Calculated properties

tetragonal Li2BaSnO4 in I-42m by PBEsol => average volume per atom 13.8 Å³/atom
orthorhombic Sc3Se2S in Immm by PBEsol => average volume per atom 18.9 Å³/atom
tetragonal AlAs2GaN4 in I-4 by PET-OMat-S (machine-learned potential) => average volume per atom 13.4 Å³/atom
tetragonal Ca2SnPbAsP in P4mm, +2% (001) biaxial strain by PBEsol => average volume per atom 27.4 Å³/atom
tetragonal Nb4VRh5 in P4/mmm by PET-OMat-S (machine-learned potential) => average volume per atom 15.5 Å³/atom
orthorhombic BaMo2O4 in Imma by SCAN+rVV10 => average volume per atom 14.2 Å³/atom
tetragonal TiZnIn2 in P4/mmm by r²SCAN => average volume per atom 18.5 Å³/atom
Zr3PdSi3 in C2/m, +4.5% biaxial strain in the (001) plane by PBEsol => average volume per atom 17.9 Å³/atom
rhombohedral Sn2Ge2Si3 in R3m, +0.8% (0001) biaxial strain by SevenNet-l3i5 (machine-learned potential) => average volume per atom 25.5 Å³/atom
rhombohedral Mg2AlVO6 in R3 by SevenNet-l3i5 (machine-learned potential) => average volume per atom 10.0 Å³/atom
NbPt3 in P21/m, -2.4% biaxial strain in the (010) plane by PET-OMat-S (machine-learned potential) => average volume per atom 15.6 Å³/atom [lab value: unstrained NbPt3 (P21/m): volume = 15.35 Å³/atom (diffraction)]
Hf3Ti2Se9Te in P3m1, -3% uniaxial strain along [11-20] by r2SCAN+D3(BJ) => average volume per atom 23.9 Å³/atom